Task: estimate the r2SCAN+D3(BJ) result for orthorhombic TiZrHf$_2$O$_8$ in C222 (+2.4% biaxial strain in the (001) plane).
Answer: volume 13.6 Å³/atom

Experimentally, Sn2Pt (Fm-3m) has a volume of 22.25 Å³/atom (diffraction).
Q: What does SevenNet-l3i5 (machine-learned potential) give for trigonal Sn$_2$Pt in P31m?
A: The volume is 23.4 Å³/atom.

Task: estimate the PET-OMat-S (machine-learned potential) result for Ti2HfCN2 in Immm (-1.6% biaxial strain in the (100) plane).
Answer: volume 10.4 Å³/atom

Q: What does BLYP give for Cu2CdWO4 in I4mm?
A: The volume is 17.4 Å³/atom.

Q: What does PBEsol give for rhombohedral PbSiGe$_2$ in R3m (+0.8% uniaxial strain along [0001])?
A: The volume is 26.4 Å³/atom.

When unstrained TiN (Fm-3m) is measured, the volume is 9.51 Å³/atom (diffraction).
Task: estimate the CHGNet 0.3.0 (machine-learned potential) result for TiN in P63/mmc (+2% uniaxial strain along [11-20]).
Answer: volume 9.9 Å³/atom

Task: estimate the PBEsol result for tetragonal NbTiO$_4$ in I$\bar{4}$m2 (+1.6% uniaxial strain along [110]).
Answer: volume 12.1 Å³/atom

Q: What does PBEsol give for trigonal ordered Ga$_{0.75}$Al$_{0.25}$N in P3m1 (-2.4% biaxial strain in the (10-10) plane)?
A: The volume is 10.8 Å³/atom.

Q: What does PBE give for cubic GaSb$_3$N$_4$ in P$\bar{4}$3m?
A: The volume is 17.1 Å³/atom.

Q: What does PBE give for monoclinic NbLa$_2$CaO$_6$ in P2$_1$/c?
A: The volume is 14.5 Å³/atom.

Q: What does PET-OMat-S (machine-learned potential) give for trigonal ordered W$_{0.5}$Mo$_{0.5}$N in P3m1 (-1% biaxial strain in the (0001) plane)?
A: The volume is 10.0 Å³/atom.

Measurements on ZnCl2 (P21/c) find a volume of 25.10 Å³/atom (diffraction).
Q: What does rev-vdW-DF2 give for monoclinic ZnCl$_2$ (zinc dichloride) in C2/m?
A: The volume is 21.2 Å³/atom.

Task: estimate the AM05 result for Mn3Sn in P63/mmc (no spin).
Answer: volume 12.8 Å³/atom

Experimentally, Ti (Im-3m) has a volume of 17.68 Å³/atom (298 K, diffraction).
Q: What does SevenNet-0 (machine-learned potential) give for bcc titanium?
A: The volume is 17.2 Å³/atom.

Q: What does PET-OMAD-S (machine-learned potential) give for WReO6 in P4/mmm?
A: The volume is 13.5 Å³/atom.

Q: What does PBEsol give for HfZr2GeS8 in Pmm2?
A: The volume is 19.5 Å³/atom.